Crystal  Symmetry  System  Functional  Computed band gap [eV]  expt.
Bi2 Mn6 Ni1  P-62m  -2% biaxial strain in the (10-10) plane  HSE06  0.00  -
In1 Mg1 Rb1 Te2  Cmme  -  LDA  0.00  -
CTe2  Pa-3  at 2 GPa  HISS  1.36  -
La4SbP2S  P2/m  -  LDA  0.00  -
La1 Ni1 Sn2  Cmcm  +1.6% biaxial strain in the (001) plane  PBEsol  0.00  -
B4 In2 P1 Sb5  P3m1  +1.5% biaxial strain in the (0001) plane  r2SCAN  0.00  -
Al5 In1 N6  P3m1  -  HSE06@PBE  2.62  -
Ru1 Zn2 Zr3  I4/mmm  I4/mmm order with 67% unlike pairs  HSE06  0.00  -
LaTiO3  Imma  -  PBEsol+DMFT  0.00  LaTiO3 (Pnma): band gap = 0.2 eV (300 K, optical conductivity)
C2 Ni1 Sc1  P4/nmm  -  rev-vdW-DF2  0.00  -
Pd3Co2  Cmmm  spins 120° spiral  HSE06  0.00  -
Li2MoO4  Fd-3m  -  LC-ωPBE  11.23  -
C2 N2 Te1  Cmce  -  HSE06+D3  4.27  -
Br1 Cl2 Li2 Rb1  Immm  +0.8% uniaxial strain along [010]  N12-SX  6.10  -
Fe3 Ga1 N1  Cmcm  +1.5% biaxial strain in the (001) plane, other dimensions held  HSE06  0.00  -
Au2 Mn1 Pt9  P4/mmm  -  PBEsol+DMFT  0.00  -
ordered In0.6Al0.4N  C2/m  -  GW (G0W0@HSE06)  2.53  In0.6Al0.4N (alloy, P63mc): optical gap = 2.3 eV (film, 298 K, apparent gap, high residual carrier concentration, optical transmittance)
Co1 Pd1 Si4  P4/mmm  -  PBEsol  0.00  -
In2 O7 Si2  P2_1/c  on the lattice of Y2Si2O7  DD-r²SCANH  5.22  -
ordered Hf0.5Ti0.5Si0.5Ge0.5  P2_1/m  +2.4% biaxial strain in the (001) plane, other dimensions held  r2SCAN  0.00  -
In1 Mn2 O6 Ta1  R3  -  HSE06  3.70  -
Sb1 Te2  C2/m  -  HSE06  0.00  -
Ag5 Ti1  Cmmm  on the lattice of MnAg5  PBEsol  0.00  -
Ba1 Cu2 Se2  Pnma  +2.4% biaxial strain in the (001) plane, other dimensions held  evGW0@r²SCAN  1.17  unstrained Ba1 Cu2 Se2 (Pnma): band gap = 1.8 eV (powder, 295 K, diffuse reflectance)
ordered Be2MgSe0.5Te2.5  Cm  -  HSE06  2.92  -
Ba2LaRuO6  R-3  +1% uniaxial strain along [0001]  GW (G0W0@r²SCAN)  1.88  -
Co6 Ir1 Pt1  P-6m2  -  HSE06  0.00  -
Bi3 La6 P1 Se2  C2/m  -  AM05  0.00  -
ordered In0.625Ga0.375P0.5As0.5  Cm  +1% biaxial strain in the (010) plane  B3LYP  1.13  -
ordered Ta0.5Nb0.5W  Pmmm  +1.5% biaxial strain in the (001) plane  r2SCAN  0.00  -
TaW3Cu2  Cmmm  -  HSE06  0.00  -
tetragonal CHN  I4mm  at 1 GPa  rVV10  6.12  -